According to r2SCAN+U, TiZnBi<sub>2</sub>O<sub>6</sub> [#107] has a magnetization M of 0.00 μB per atom.
According to r2SCAN, the SnPd<sub>3</sub>Mg<sub>6</sub>(01-11) surface [#164] has a work function Φ of 3.75 eV.
In the lab, WZnO4 (P2/c) shows a highest zone-centre phonon of 906.9 cm⁻¹ (Raman scattering). According to r2SCANh, WZnO<sub>4</sub> [#12] (remark: without LO-TO splitting) has a highest phonon wavenumber at q = 0 (without LO–TO splitting) of 978 cm^-1.
At the r2SCAN level, the PbRa<sub>3</sub>O(10-14) surface [#148] shows a work function Φ of 2.12 eV.
According to r2SCANh, Ti<sub>7</sub>La<sub>4</sub>Pb<sub>4</sub>O<sub>24</sub> [#139] (remark: without LO-TO splitting) has a highest phonon wavenumber at q = 0 (without LO–TO splitting) of 907 cm^-1.
According to r2SCAN+U, MoPdO<sub>4</sub> [#65] has a magnetization M of 0.00 μB per atom.
According to Boltzmann equation in PET-MAD, on a structure that the potential relaxed and DFT didn't, BaAs<sub>2</sub>O<sub>6</sub> [#15] (temperature: 300) has an average lattice thermal conductivity at 300 K from the Boltzmann transport equation with a machine-learned potential of 1.90 W m⁻¹ K⁻¹, a κ<sub>ph</sub> at 300 K along the most thermally conductive direction, from the BTE using a machine learning potential (MLP) of 2.52 W m⁻¹ K⁻¹, a phonon thermal conductivity κ<sub>ph</sub> in the direction where it is lowest, from the Boltzmann equation with an ML potential at 300 K of 1.40 W m⁻¹ K⁻¹, a κ<sub>ph</sub> anisotropy ratio (max/min, 300 K, MLFF + BTE) of 1.80, an isotropic average of κ<sub>l</sub> at 300 K in the absence of isotopic disorder (MLFF-based Boltzmann transport calculation) of 1.90 W m⁻¹ K⁻¹ and an avg. phonon linewidth/frequency (300 K, BTE, ML potential) of 2.90 %.
At the r2SCAN+rVV10 level, Ba6PdTi2O11 [Immm] shows a shear modulus G of 54 GPa and a Young's modulus of elasticity of 141 GPa.
According to r2SCAN+rVV10, HgZn3Se4 [P-43m] has a D<sub>calc</sub> of 6.18 g/cc, an energy relative to the most stable decomposition products of 20 meV atom⁻¹ and a cohesion energy of 2.74 eV atom⁻¹.
At the r2SCAN+rVV10 level, SnIn<sub>8</sub>Tl<sub>4</sub>Si<sub>2</sub>Te<sub>19</sub> [#5] shows a D<sub>calc</sub> of 5.98 g/cc, an energy relative to the most stable decomposition products of 55 meV atom⁻¹ and a cohesion energy of 3.02 eV atom⁻¹.
According to r2SCAN+rVV10, Mo<sub>2</sub>HgTe<sub>2</sub>Se<sub>2</sub> [#164] (remark: with spin-orbit coupling) has an energy relative to the most stable decomposition products of 51 meV atom⁻¹.
According to r2SCAN, W<sub>5</sub>Ta<sub>4</sub>La<sub>4</sub>O<sub>27</sub> [#165] (wavelength: 633, thickness: 10) has a smallest principal value of ħω_p of 2.97 eV, a median-to-maximum ratio of the plasma frequencies along the three principal axes of 1, a width of the transparency window above the lowest plasmon of 0.00 eV, a reflectance R at λ = 633 nm of 40 %, a −ε<sub>1</sub>/ε<sub>2</sub> at 633 nm of 0.72 and a L* of 51.
According to HSE06, GeBO<sub>3</sub> [#148] has a cell volume per atom of 9.9 Å³/atom.
According to r2SCAN, Os<sub>3</sub>Re [#194] has a cell volume per atom of 14.2 Å³/atom.
According to r2SCAN, Mo<sub>2</sub>Bi<sub>6</sub>TeO<sub>18</sub> [#2] (spin-restricted) has a formation energy per atom of -1.55 eV atom⁻¹.
At the r2SCAN level, Tc<sub>3</sub>H [#167] shows a cell volume per atom of 11.1 Å³/atom.
At the r2SCAN+rVV10 level, CuAu-ordered AlCuSe<sub>2</sub> shows a magnetization M of 0.00 μB per atom.
At the Meep, on r2SCAN level, Re8CuAl5 [P4mm] shows a polarization extinction ratio (PER) of the wire grid at 365 nm of 49.1 dB and a WGP transmission T (λ = 365 nm) of 58 %.
At the r2SCAN level, Sc4In4N [P4/mmm] shows a magnetization M of 0.00 μB per atom.
At the Boltzmann equation in the hybrid HSE06 level, CuMgO2 [Cmme] (remark: without scattering by spins) shows a lattice thermal conductivity anisotropy ratio κ<sub>max</sub>/κ<sub>min</sub> at 300 K (BTE, HSE06) of 1.10, a smallest eigenvalue of κ<sub>lat</sub> (HSE06, phonon BTE, T = 300 K) of 16.88 W m⁻¹ K⁻¹ and a Tr(κ<sub>ph</sub>)/3 at 300 K at the HSE06 level of 17.47 W m⁻¹ K⁻¹.
According to r2SCAN, TiAl<sub>9</sub>Cu<sub>5</sub>S<sub>20</sub> [#12] has a bulk modulus of 95 GPa.
At the r2SCAN level, YHS [#187] shows a cell volume per atom of 15.2 Å³/atom.
According to HSE06, AlB<sub>3</sub>O<sub>6</sub> [#176] has a calculated bandgap energy of 8.21 eV.
At the r2SCAN level, NbZrC<sub>2</sub> [#166] (spin-orbit: if heavy) shows a logarithmic moment ω<sub>log</sub> of the Eliashberg spectral function at the r2SCAN level, after any spin-orbit correction of 32.3 meV, a defect-free London length λ<sub>L</sub> calculated with r2SCAN, including the spin-orbit correction if any of 44 nm, an intrinsic coherence length ξ<sub>0</sub> (r²SCAN, SOC-corrected where applicable) of 91 nm, a r2SCAN pairing gap variation over the Fermi surface, with spin-orbit correction if any of 33 % and an electron–phonon coupling constant times mean square phonon energy (r2SCAN, including any spin–orbit correction) of 1278 meV².